Simulation summary

Formula  Symmetry  System  measured  Method  Result
Al$_3$InGa$_2$P$_3$As$_3$  Cm, No. 8  Sn at the P position (Sn$_\text{P}$) (site 1 of 2), 1/9 substitution  -  GGA-PBE  calculated max. energy gap near E$_F$ 0.990 eV; calculated energy gap between occupied and unoccupied states 0.000 eV
ScIn$_4$GaN$_6$  C2/m, No. 12  -  -  GGA-PBEsol  calculated max. energy gap near E$_F$ 0.469 eV; calculated energy gap between occupied and unoccupied states 0.469 eV
WS2  P63/mmc  neutral H interstitial, 24-atom cell  undoped WS2 (2H, P63/mmc): band gap = 1.4 eV (bulk, indirect)  r2SCAN meta-GGA  calculated max. energy gap near E$_F$ 0.605 eV; calculated energy gap between occupied and unoccupied states 0.000 eV
MgZnSi$_2$N$_4$  Pc, No. 7  -  -  HSE06 hybrid DFT  calculated max. energy gap near E$_F$ 4.989 eV; calculated energy gap between occupied and unoccupied states 4.989 eV
Sc$_4$AlInN$_6$  C2/m, No. 12  neutral In-on-Sc antisite (In$_\text{Sc}$) (site 1 of 2), 24 atoms per supercell  -  HSE06 hybrid DFT  calculated max. energy gap near E$_F$ 2.407 eV; calculated energy gap between occupied and unoccupied states 2.407 eV
HfSSe  P$\bar{3}$m1, No. 164  -  -  HSE06 hybrid DFT  calculated max. energy gap near E$_F$ 1.013 eV; calculated energy gap between occupied and unoccupied states 1.013 eV
MoSSe  -  Cl at the Se position (Cl$_\text{Se}$) in a sheet, 25% Cl substitution  -  WC  calculated max. energy gap near E$_F$ 1.104 eV; calculated energy gap between occupied and unoccupied states 0.000 eV
InAlS$_3$  R3c, No. 161  -  -  GGA-PBE  calculated max. energy gap near E$_F$ 1.412 eV; calculated energy gap between occupied and unoccupied states 1.412 eV
sinoite (Si$_2$N$_2$O)  -  Ge at the N position (Ge$_\text{N}$), 1/16 substitution  -  HSE06 hybrid DFT  calculated max. energy gap near E$_F$ 2.704 eV; calculated energy gap between occupied and unoccupied states 2.077 eV; total spin moment per cell 1 μB; maximum spin magnetic moment on a single atom 0.380 μB
Cd5SeTe4  R3m  -  Cd5SeTe4 (alloy, F-43m): band gap = 1.43 eV (photoluminescence)  HSE06 hybrid DFT  calculated max. energy gap near E$_F$ 1.151 eV; calculated energy gap between occupied and unoccupied states 1.151 eV
defect chalcopyrite ZnGa$_2$S$_4$  I$\bar{4}$, No. 82  -  -  GGA-PBE  calculated max. energy gap near E$_F$ 2.255 eV; calculated energy gap between occupied and unoccupied states 2.255 eV
WMoS$_3$Se  P3m1, No. 156  neutral S vacancy (V$_\text{S}$) (site 1 of 3), 24 atoms per supercell  -  PBE0@PBE  calculated max. energy gap near E$_F$ 1.672 eV; calculated energy gap between occupied and unoccupied states 1.672 eV